How well do first-principles methods describe Heusler ZrNi2In (Fm-3m)?

### Lattice constant a
| source | value | notes |
|---|---|---|
| PBEsol | 6.231 Å | calculated |
| r2SCAN | 6.271 Å | calculated |
| lab | 6.288 Å | - |